| formula | symmetry | functional | remark | result | measured |
|---|---|---|---|---|---|
| K4BeAs2 | R-3m | HSE06 | - | computed bandgap energy 1.61 eV | - |
| Li2O2 | Pmmn | r²SCAN | without LO-TO splitting | maximum zone-center phonon frequency (no LO-TO splitting) 867 1/cm | Li2O2 (P63/mmc): highest zone-centre phonon = 788 cm⁻¹ (powder, Raman) |
| TiBa₃S₄F₂ | P-1 | r²SCAN | - | formation energy per atom -2.69 eV per atom | - |
| Al₂Ga₄O₉ | P-3c1 | r2SCAN, averaged at 300 K | - | average hole effective mass 2.46 m0 | - |
| Na₃F₅ | P-3m1 | r²SCAN | - | mean atomic volume 13.2 Å^3/atom | - |
| BeLiSb | R3m | HSE06 | - | computed smallest direct band-gap energy E_g,dir 1.97 eV | - |
| CsClF₂ | Pnma | HSE06 | - | clamped-ion dielectric permittivity ε(∞) 2.21; lowest optical phonon frequency ω_opt(Γ) -19 1/cm; frequency of the highest optical mode at the Γ point (LO–TO splitting included) 586 1/cm | - |
| BiRhLa | F-43m | PBEsol | - | Allen–Dynes logarithmic average frequency 7.7 meV; defect-free London length λ_L 96 nm; clean-limit coherence length 6 nm; relative width of the superconducting gap distribution on the Fermi surface 15 %; λ⟨ω²⟩ 156 meV² | - |
| TlKCl₂ | Fm-3m | r²SCAN | - | low-frequency dielectric constant 19.5 | - |
| Cs3BP2 | C2/c | r2SCAN+rVV10 | - | density 3.62 g/cm3; signed distance to the hull of all other phases (positive above) -128 meV/atom; E_coh 3.21 eV per atom | Cs3BP2 (phase not stated): density = 3.548 g/cm³ (single crystal, calculated from X-ray cell) |
| yttrium sesquibromide (Y₂Br₃) | C2/m | r2SCAN, averaged at 300 K | - | average hole effective mass 5.14 m0 | - |
| Co₂BaNaO₄ | I-4 | r2SCAN+U | - | lowest q = 0 optical vibrational frequency among the two magnetically ordered states 126 1/cm | - |
| Ti₂EuSrO₅ | P4/mmm | PBEsol, Reuss's bound at 300 K | - | Reuss-averaged bulk modulus at 300 K (PBEsol) 136 GPa | - |
| SeBr₂Cl₂ | I-42m | r2SCAN+rVV10 with independent particles and HSE06's gap, where absorption reaches 1 per μm | by direct transitions alone, 0.16 eV above the indirect gap | E(α = 1 μm⁻¹) 3.42 eV | - |
| RhCa₂H₅ | P4/mmm | r²SCAN | - | magnetic moment 0.08 μB per atom | - |
| calcium magnesium silicide (CaMgSi) | P4/nmm | HSE06 | - | computed smallest direct band-gap energy E_g,dir 0.47 eV | CaMgSi (Pnma): band gap = 0.26 eV (photoemission) |